Computed values

monoclinic FeCo₄ (C2/m, No. 12) / SevenNet-0 (machine-learned potential) / volume: 11.1 Å³/atom
orthorhombic ZrO₂ (Pnma, No. 62) / rigid-ion Morse (force field) / volume: 11.9 Å³/atom [experiment: ZrO2 (P21/c): volume 11.70 Å³/atom (diffraction)]